DFT-PBEsol gives MnCoP (Pnma) a total magnetic moment per atom of 0.96 Bohr magnetons per atom. As measured, it has a net moment of 1.01 μB/atom (from the magnetisation). DFT-PBEsol predicts that the (111) surface plane of Co₃Fe (Pm3̄m) (4.0 Å film) (remark: doubtful) has a total magnetic moment per atom of 1.90 Bohr magnetons per atom.